DyMg3 (Fm-3m): calculated and measured properties

### Volume
| source | value | notes |
|---|---|---|
| GGA-PBE | 24.47 Å³/atom | calculated |
| r²SCAN+rVV10 | 24.02 Å³/atom | calculated |
| r²SCAN | 24.21 Å³/atom | calculated |
| lab | 23.99 Å³/atom | diffraction |